1. In2GaSe2S (P3m1), at 0.5 GPa: r²SCAN+D3(BJ) atomic volume 26.3 Å³ per atom
2. Ba3BiAs4 (Immm): r²SCAN formation energy -1.01 eV/atom
3. FeRh4AuGa2 (P4/mmm): LDA (remark: without LO-TO splitting) highest-frequency Γ mode without LO–TO splitting 260 cm^-1
4. Li6UO6 (R-3m), +1% uniaxial strain along [1-100]: r²SCAN (remark: without LO-TO splitting) highest-frequency Γ mode without LO–TO splitting 718 cm^-1
5. Nb3Te2 (I4/mmm), -0.75% uniaxial strain along [110]: LDA electronic density of states near the Fermi level (within about 0.2 eV) 0.484 states/eV per atom
6. C8H4N2Se2 (P21/c): r²SCAN+D3(BJ) formation energy 0.11 eV/atom
7. Y3Co3Sn (Cmcm): AM05 magnetic moment per atom 0.13 μB/atom
8. CdTiN2 (I41/amd): HSE06 computed E_gap 0.81 eV
9. ordered Sn0.2Ge0.8Te (C2/m): SevenNet-l3i5 (machine-learned potential) atomic volume 28.3 Å³ per atom
10. Hg2Zn4S3Se3 (P3m1): Stillinger-Weber (force field) (remark: without LO-TO splitting) highest-frequency Γ mode without LO–TO splitting 448 cm^-1
11. Ba2Cu2Cd2O5 (C2/m): r²SCAN computed E_gap 0.76 eV
12. Au2CO3 (P21/m): HSEsol computed E_gap 1.40 eV
13. Y2Pt4ZnIn3 (P-4m2): SevenNet-0 (machine-learned potential) formation energy -0.72 eV/atom
14. HfTiVTe6 (P3m1), +0.8% biaxial strain in the (0001) plane: r²SCAN+D3(BJ) out-of-plane strain ε⊥ for the (0001) orientation -0.682 %
15. MoIrSi (Pnma): r²SCAN electronic density of states near the Fermi level (within about 0.4 eV) 0.677 states/eV per atom
16. L10 NiFe (P4/mmm), +4.5% shear strain between [001] and [110]: r²SCAN magnetic moment per atom 1.76 μB/atom [measured: unstrained Fe0.5Ni0.5 (alloy, Fm-3m): saturation moment per atom 1.69 μB (experimental value quoted from Swartzendruber et al.)]
17. Ru2Mn (P-3m1): LDA (remark: not the ground state; doubtful) uniaxial magnetocrystalline anisotropy constant Ku (positive for easy axis) 0.031 MJ/m³, orbital contribution to the magnetic moment of the most magnetic element 0.040 μB
18. Re4Fe2PtCo3 (P4mm): r²SCAN+SOC electronic density of states near the Fermi level (within about 0.2 eV) 0.711 states/eV per atom, largest on-site spin moment 2.454 μB, magnitude of the largest atomic orbital magnetic moment 0.114 μB
19. NbRu2Al3 (P4/mmm), +2.25% shear strain between [001] and [100]: HSE06 computed E_gap 0.00 eV
20. Cs3AlF6 (I4/mmm): LDA atomic volume 18.3 Å³ per atom [measured: Cs3AlF6 (Fm-3m): volume 20.26 Å³/atom (diffraction)]
21. c-BP: LDA computed E_gap 1.15 eV [measured: band gap 2.0 eV (298 K)]
22. TaMnSe5 (P21/m), no spin: r²SCAN+rVV10 electronic density of states near the Fermi level (within about 0.4 eV) 0.472 states/eV per atom, energy relative to the FM-initialized state 1354 meV per Mn atom
23. Sb4TeSe3Cl4 (P3m1): r²SCAN+D4 formation energy -0.59 eV/atom
24. CuCl2, sheet, +1.2% uniaxial strain in its plane, at right angles to a shortest lattice vector: PBEsol magnetic moment per atom 0.32 μB/atom
25. PbSn4Se5 (C2/m), +1.2% biaxial strain in the (001) plane: r²SCAN strain energy per atom 2.424 meV atom⁻¹, avg. in-plane stress (+ = tension) 1.181 GPa
26. AgH4C2N3O2 (P21/c): HSE06+D3(BJ) computed Eg^dir 3.815 eV
27. K3CeP2S8 (P21/c): HSE06 largest on-site spin moment 0.978 μB
28. MnNiSn (P63/mmc): PBEsol magnetic moment per atom 1.10 μB/atom
29. MoPt3 (Pm-3m): r²SCAN atomic volume 15.5 Å³ per atom
30. CaCu2Se2 (P-3m1): PET-OMAD-S (machine-learned potential) C44 5.86 GPa, Voigt-Reuss-Hill Poisson ratio ν_VRH 0.383
31. ZrRuSi (Pnma): r²SCAN atomic volume 16.1 Å³ per atom [measured: ZrRuSi (P-62m): volume 15.78 Å³/atom (diffraction)]
32. Pd6AuAl2 (Fmmm): HSE12 computed E_gap 0.00 eV